At the DFT-r2SCAN level, Zr5SbP2 [I4/mcm] shows an absorption cross section per particle volume (C_abs/V) for a small sphere immersed in water, 400 to 700 nm of 17 μm²/μm³ and an absorption cross section per particle volume (C_abs/V) for a small sphere immersed in water, 700 to 1350 nm of 5.0 μm²/μm³.
At the r²SCAN+rVV10 level, RbMgPuSe3 [Cmcm] shows a density of states effective mass for electrons of 15 m_0, an effective density of states at the conduction band edge at 300 K of 1.4e+21 cm^-3, a CB1–CB2 separation within the CBM spin channel of 0.10 eV, a hole DOS effective mass of 27 m_0, a VB effective density of states at 300 K of 3.5e+21 cm^-3 and a splitting between the top valence band and the next same-spin band of 0.00 eV.
At the DFT-r2SCAN level, Ag4Au3Sn2 [C2/m] shows a number of electrons in occupied 4d states per Ag atom of 9.9, an occupied Ag 4d band center relative to the Fermi level of -4.77 eV, a number of electrons in occupied 5d states per Au atom of 9.7, an occupied Au 5d band center relative to the Fermi level of -4.61 eV, a number of electrons in occupied 5s states per Sn atom of 1.7 and an occupied Sn 5s band center relative to the Fermi level of -7.18 eV.
According to DFT-r2SCAN, Zr2Co2Ir [Immm] has a nearest-neighbour spacing d(Co–Co) of 2.22 Å, a nearest-neighbour bond length d(Co–Ir) of 2.52 Å and a nearest-neighbour bond length d(Zr–Co) of 2.57 Å.
According to DFT-r2SCAN, Pd6Cu5As [Immm] has an ωp of 4.59 eV, an rms band velocity at the Fermi level of 6.22 ×10⁵ m/s, a ρ·λ of 15.0 ×10⁻¹⁶ Ω m², a minimum plasma energy ħω_p of 4.11 eV, a largest principal value of ωp of 5.21 eV and a ρλ along the most favorable axis of 11.8 ×10⁻¹⁶ Ω m².
According to DFT-r2SCAN, Ag3SF [R3] has a Pugh ratio (K/G) of 4.66, a longitudinal acoustic velocity of 3.13 km s⁻¹, a transverse elastic wave velocity vt of 1.28 km s⁻¹, an average speed of sound of 1.45 km s⁻¹, a Debye characteristic temperature of 160 K and an amorphous limit of the lattice thermal conductivity of 0.44 W m⁻¹ K⁻¹.
At the DFT-r2SCAN level, V3FePd12 [P4/mmm] shows a magnetic moment at the Fe site of 3.62 μ_B.
According to r²SCAN+rVV10, SrSbAs [Cmm2] has a bulk resistivity times mean free path along the axis where the product is largest of 159 ×10⁻¹⁶ Ω m².
At the DFT-r2SCAN level, ScAu8 [I4/mmm] shows an interband part of Im ε(ω) at a photon energy of 3 eV of 14 and an interband part of Im ε(ω) at a photon energy of 5 eV of 6.2.
At the DFT-r2SCAN level, Ta3Si [I-4] shows a Ta 5d partial density of states at the Fermi level per eV per Ta atom of 0.61 and a Si 3p partial density of states at the Fermi level per eV per Si atom of 0.084.
At the r²SCAN+rVV10 shifted to the HSE06 gap level, KScGe2Cl8 [P-1] shows an index of refraction at 51° to the a-axis for a wavelength of 589 nm of 1.89, an index of refraction at 589 nm along a principal axis tilted 36° from b of 1.97 and an index of refraction at 39° to the a-axis for a wavelength of 589 nm of 2.00.
According to DFT-r2SCAN, Ta2Nb5 [C2/m] has an elastic stiffness constant C44 of 37.3 GPa, an elastic stiffness constant C55 of 38.6 GPa, an elastic stiffness constant C66 of 57.1 GPa, an elastic stiffness constant C15 of -5.3 GPa, an elastic stiffness constant C25 of -8.4 GPa and an elastic stiffness constant C35 of 14.2 GPa.
At the DFT-r2SCAN level, NdMgNi4H4 [Pmn2_1] shows an E_f of -0.29 eV per atom.
At the GW (G0W0 from r²SCAN) level, CdZnSe2 [P3m1] shows a computed minimum direct band gap of 2.05 eV, a QP weight at the VBM of 0.78, a quasi-particle pole strength at the conduction band bottom of 0.81, a computed band gap with SOC of 1.93 eV and a computed SOC-corrected minimum direct gap of 1.93 eV. Experimentally, CdZnSe2 (alloy, F-43m) has a band gap of 2.1 eV (experimental value quoted from Adachi's 2009 compilation).
At the DFT-r2SCAN level, Mg4Pd5Sn6 [R3m] shows a CIELAB lightness of 82, an a* coordinate in CIELAB color space of 3, a CIE 1976 b* coordinate of 14 and a C* value in CIELAB color space of 15.
At the DFT-r2SCAN level, Ca2AsH [P4/nmm] shows an energy above the ground-state hull of 21 meV per atom, an atomization energy per atom of 3.46 eV per atom and a ρ_calc of 3.26 g cm⁻³.